{"compound": "C5H5Br2N", "space_group": "Pca2_1, orthorhombic", "system": "under 3 GPa pressure", "method": "DD-RSH-CAM", "calculated bandgap [eV]": 4.68}
{"compound": "Sr3PtIn3Sn2", "space_group": "P-62m", "system": "-1% uniaxial strain along [0001]", "method": "DFT-LDA", "calculated bandgap [eV]": 0.00}
{"compound": "Ag4AuZn4", "space_group": "I4/mmm, tetragonal", "method": "optB86b-vdW", "calculated bandgap [eV]": 0.00}
{"compound": "tetradymite-type Bi2SeTe2", "system": "under uniaxial strain of +1.5% in the [1-100] direction, other dimensions fixed", "method": "DD-r2SCANH", "calculated bandgap [eV]": 0.63, "experiment": "unstrained Bi2SeTe2 (kawazulite, rhombohedral tetradymite-type, R-3m): band gap = 0.3 eV (single crystal, 295 K, infrared reflectance with Kramers-Kronig analysis)"}
{"compound": "Ni", "space_group": "Im-3m, cubic", "method": "BEEF-vdW", "calculated bandgap [eV]": 0.00, "experiment": "Ni (Fm-3m): band gap = 0 eV (a metal, no gap)"}
{"compound": "Ru7Pt", "space_group": "Fmm2", "method": "GGA-PBEsol", "calculated bandgap [eV]": 0.00}
{"compound": "Au5Cu3", "space_group": "I4mm, tetragonal", "system": "under 2 GPa pressure", "method": "HSE06 hybrid DFT", "calculated bandgap [eV]": 0.00}
{"compound": "LiNbIrTl", "space_group": "F-43m", "method": "LDA (VWN)", "calculated bandgap [eV]": 0.64}
{"compound": "LiMnPO", "space_group": "Pmma", "method": "PBEsol+DMFT", "calculated bandgap [eV]": 0.00}
{"compound": "BiS3Sc2Y2", "space_group": "Cmmm, orthorhombic", "method": "HSE06 hybrid DFT", "calculated bandgap [eV]": 0.00}
{"compound": "AuCu2In8Pd", "space_group": "I4/mmm, tetragonal", "method": "MS-PBEl", "calculated bandgap [eV]": 0.00}
{"compound": "PtS3Se3Sn2", "space_group": "P3m1, trigonal", "system": "(0001) biaxial strain, ε = +0.8%", "method": "HSE06+D3", "calculated bandgap [eV]": 0.94}
{"compound": "PbPtTi", "space_group": "F-43m, cubic", "method": "DD-RSH-CAM", "calculated bandgap [eV]": 0.86}
{"compound": "TiSe3", "space_group": "Cmcm", "system": "on the lattice of TiS3", "method": "r2SCAN+rVV10", "calculated bandgap [eV]": 0.00}
{"compound": "LiCrO2", "space_group": "C2/m", "method": "GW (G0W0 from r2SCAN)", "calculated bandgap [eV]": 4.16}
{"compound": "Ce2O6Zr", "space_group": "P-3m1, trigonal", "method": "HSE06 hybrid DFT", "calculated bandgap [eV]": 3.47}
{"compound": "InPt6Sb", "space_group": "P4/mmm, tetragonal", "method": "HSE12s", "calculated bandgap [eV]": 0.00}
{"compound": "As2CuSrZn", "space_group": "F222, orthorhombic", "system": "chemically ordered, F222", "method": "vdW-DF2", "calculated bandgap [eV]": 0.00}
{"compound": "CFeLaN", "space_group": "P4/nmm, tetragonal", "system": "under 10 GPa pressure", "method": "PBEsol+DMFT", "calculated bandgap [eV]": 0.00}
{"compound": "LiBi2NbO6", "space_group": "R3", "system": "R3 order with 40% unlike pairs", "method": "DFT-LDA", "remark": "doubtful: a label or description may not fit the structure that was computed", "calculated bandgap [eV]": 2.24}
{"compound": "CaO3Se", "space_group": "P2_1/c, monoclinic", "system": "(010) biaxial strain, ε = -0.75%", "method": "HSE06 hybrid DFT", "calculated bandgap [eV]": 5.81}
{"compound": "FrRb2TaTe4", "space_group": "I-42m, tetragonal", "method": "HSE06 hybrid DFT", "calculated bandgap [eV]": 2.10}
{"compound": "CrRh6Ag", "space_group": "P4/mmm", "method": "MS-PBEl", "calculated bandgap [eV]": 0.00}
{"compound": "FePd3", "space_group": "P4/mmm, tetragonal", "method": "HSE06 hybrid DFT", "calculated bandgap [eV]": 0.00, "experiment": "FePd3 (Pm-3m): band gap = 0 eV (a metal, no gap)"}